Computed values

## ordered TiIn0.8Al0.2 [P4/mmm]
MACE-MPA-0 (machine-learned potential) results
remark: without LO-TO splitting
top zone-centre optical mode: 292 cm^-1

## C18H12F4 [P-1], [010] axis strained by +2%, remaining dimensions unchanged
rVV10 results
remark: doubtful
conduction-band effective mass: 1.66 m_0

## C5 Mo2 Si2 Ti1 [P3m1]
hybrid DFT (HSE06) results
calculated Eg: 0.0 eV

## D019 MoCo3 [P63/mmc]
EAM (force field) results
cell volume per atom: 12 Å3/atom
lab value: volume 11.69 Å³/atom (diffraction)

## Cl6 Mn2 Pb1 [P-31m]
DFT (r2SCAN) results
cell volume per atom: 26 Å3/atom

## Pt3 W1 [P4/mmm], cell parameters taken from WNi3
BEEF-vdW results
DOS within ~0.2 eV of EF: 0.571 states/eV per atom
average band velocity magnitude at EF: 6.238 10⁵ m/s

## S2 Se1 Te1 Zn4 [R3m]
PET-OMat-S (machine-learned potential) results
cell volume per atom: 19 Å3/atom

## Cd1 K1 O2 Rb1 [I4mm]
DFT (r2SCAN) results
hole effective mass (harmonic mean over directions): 2.116 m_0
median photon energy of the optical transitions: 5.926 eV

## HfTa4Fe [C2/m]
hybrid DFT (HSE06) results
DOS within ~0.2 eV of EF: 0.819 states/eV per atom
spin polarisation in the vicinity of the Fermi level: -2.52 %
largest local spin magnetic moment μ_spin: 2.847 μB

## Mg1 Ru4 Ti3 [R-3m]
DFT (r2SCAN) results
DOS within ~0.2 eV of EF: 0.641 states/eV per atom

## UAs [Pm-3m]
MACE-MPA-0 (machine-learned potential) results
enthalpy of formation: -0.6 eV atom⁻¹
lab value: UAs (Fm-3m): formation enthalpy -234.3 kJ/mol (298.15 K, National Bureau of Standards selected thermochemical value)

## Cl1 Eu2 H3 [P-3m1], +2.4% (0001) biaxial strain, out-of-plane dimension fixed
PET-OMat-S (machine-learned potential) results
E(ε) − E(0): 6.252 meV per atom
average of the two in-plane principal stresses (tension taken as positive): 2.504 GPa

## strontium hafnate [I4/mcm], cell parameters taken from SrTiO3
PBE0 results
calculated Eg: 6.9 eV
lab value: unstrained SrHfO3 (cubic perovskite, Pm-3m): band gap 6.1 eV

## Cd1 Hg2 Te3 [Cmc2_1]
OFR2 results
calculated Eg: 0.0 eV

## As2 Sb2 Ti1 Zr3 [P-6m2], ordered, space group P3m1, 15% unlike pairs
DFT (r2SCAN) results
remark: doubtful: a label or description may not fit the structure that was computed
enthalpy of formation: -1.1 eV atom⁻¹

## Li2 Mg1 S4 Si1 [C2]
PET-OMat-S (machine-learned potential) results
cell volume per atom: 21 Å3/atom

## Ga2Al3As4Sb [Imm2]
DFT (r2SCAN) results
cell volume per atom: 24 Å3/atom

## Mn1 Na2 S2 [Ibam]
optB88-vdW results
remark: not the ground state; doubtful: it includes the strain energy of another functional's geometry
enthalpy of formation: -1.0 eV atom⁻¹

## H6 Hg1 Mn1 [C2/m]
SCAN+rVV10 results
cell volume per atom: 10 Å3/atom

## Hf4 Ru5 Zn1 [P4/mmm]
PET-MAD-S 1.6 (machine-learned potential) results
remark: without LO-TO splitting
top zone-centre optical mode: 214 cm^-1

## Mo1 Nb2 Se8 Ti1 [Pmm2]
r2SCAN+D3(BJ) results
calculated Eg: 0.0 eV

## Pt2 Se7 Te1 V2 [P3m1], FM spin arrangement
rVV10 results
enthalpy of formation: -0.4 eV atom⁻¹

## Sn5Ge3O8 [P4mm], P4mm order with 17% unlike pairs
rev-vdW-DF2 results
enthalpy of formation: -1.4 eV atom⁻¹

## Mo1 Se2 Sn2 Te4 [P3m1]
rev-vdW-DF2 results
calculated Eg: 0.0 eV